Zr<sub>5</sub>Mo(101) surface in P4/mmm, #123, 12.7 Å thick layer by SOGGA (remark: doubtful: the cells may differ in a second way, such as a distortion that only some of them made, so their differences needn't come from the stated change) → WF 3.4 eV
Ta4GaSe4S4 in F-43m by r²SCAN+SOC → N(E) within ~0.4 eV of E<sub>F</sub> 0.450 states/eV per atom
Y<sub>5</sub>Bi<sub>4</sub>S(001) surface in I4/m, #87, 6.1 Å thick layer by HSE03 (remark: doubtful) → N(E) within ~0.2 eV of E<sub>F</sub> 0.328 states/eV per atom
ScNiZnAl in Imm2, #44 by DFT-PBEsol → incompressibility 120 GPa
Y2HfO5 in Cmcm by DFT-PBEsol → atomic volume 15 Å3/atom
InAl3P2As2 in Cm by GFN1-xTB (tight binding) → Hill shear modulus 26.57 GPa, VRH Young's modulus 70.16 GPa, Poisson's ratio (Hill) 0.321, estimated Vickers hardness (empirical correlation) 4.011 GPa, aggregate compressional wave velocity V<sub>P</sub> 5.178 km s⁻¹, speed of sound (shear waves, polycrystal) 2.661 km s⁻¹
HfSn2S3Se3, Pb substituting for Sn (next to 4 S and 2 Se) in a sheet, 10% Pb by DFT-r2SCAN → electron affinity χ 5.8 eV
Hf<sub>3</sub>S<sub>4</sub>Se<sub>2</sub>, Y<sub>Hf</sub> in a sheet, 1 in every 12 substituted by DFT-HSE06 (remark: doubtful) → substitutional energy 0.5 eV
R-phase BiFeO<sub>3</sub>, Zr<sub>Fe</sub>, 1 in every 8 substituted by DFT-HSE06 → calculated maximum bandgap in the neighbourhood of the Fermi energy 1.434 eV, calculated HOMO-LUMO energy gap ΔE<sub>HL</sub> 0.835 eV, net spin magnetic moment per cell 4 Bohr magnetons, maximum local spin moment 4.086 Bohr magnetons
RuCoGa<sub>2</sub>(110) surface in Fm-3m, #225, 4.1 Å thick layer by HSE12s (remark: doubtful: it includes the strain energy of another functional's geometry) → surface formation energy 0.7 J/m2
NaAsS<sub>2</sub> in Cc, #9 by mBJ → calculated maximum bandgap in the neighbourhood of the Fermi energy 2.226 eV, calculated HOMO-LUMO energy gap ΔE<sub>HL</sub> 2.226 eV [expt.: NaAsS2 (P21/c): band gap = 2.23 eV]
TaVSi(001) surface in Pnma, #62, 11.8 Å thick layer by DFT (LDA) → WF 4.4 eV
Au3Sb2 in Ibam, (010) surface, 11.3 Å film by DFT-PBEsol → surface formation energy 0.5 J/m2
LaNbPO in P4/nmm by DFT (LDA) (remark: doubtful: it includes the strain energy of another functional's geometry) → heat of formation -2.1 eV per atom
SrGaP(100) surface in Pnma, #62, 10.8 Å thick layer by DFT-r2SCAN → calculated band gap 0.0 eV
Ca<sub>4</sub>Sn<sub>3</sub>GeN<sub>8</sub> in R-3m, #166, Bi<sub>Sn</sub>, 1 in every 6 substituted by DFT-r2SCAN → substitutional energy 2.9 eV
α-CuInSe<sub>2</sub>, Rh<sub>In</sub>, 1 in every 8 substituted by DFT-r2SCAN → substitutional energy 2.0 eV
PtAgCu<sub>2</sub>(110) surface in P4/mmm, #123, 7.9 Å thick layer by DFT-r2SCAN → surface formation energy 1.6 J/m2
InSb<sub>3</sub>S<sub>2</sub>Te<sub>4</sub> in P1, #1, atomically thin sheet, 2L by HSE06+D3(BJ) → valence band maximum below the vacuum level 5.6 eV
Mg<sub>5</sub>AgZn<sub>2</sub> in Fmmm, #69, O<sub>i</sub><sup>0</sup>, relative to the pure elements, supercell of 32 atoms by DFT (LDA) (remark: doubtful: it includes the strain energy of another functional's geometry) → E<sub>f</sub> -4.3 eV
Pt<sub>4</sub>Sn(110) surface in I4/m, #87, 8.9 Å thick layer by DFT-r2SCAN → mean distance to the closest neighbouring atom 2.648 Å, film thickness t from the outermost nuclear positions 7.671 Å, minimum distance between any two atoms 2.639 Å
Rb<sub>2</sub>ZrClBr<sub>5</sub> in I4mm, #107, Se<sub>Cl</sub>, 1 in every 4 substituted by DFT-HSE06 (remark: doubtful: it includes the strain energy of another functional's geometry) → substitutional energy 3.2 eV
Heusler NbRu<sub>2</sub>Al, Mg<sub>Al</sub>, 1 in every 8 substituted by DFT-r2SCAN → a-axis lattice constant 6.163 Å, mean distance between the dopant and its 8 nearest neighbours 2.696 Å, volume change per atom 0.458 %
Ag3In2Sn2 in C2/m, (001) surface, 9.6 Å film by rev-vdW-DF2 → WF 4.4 eV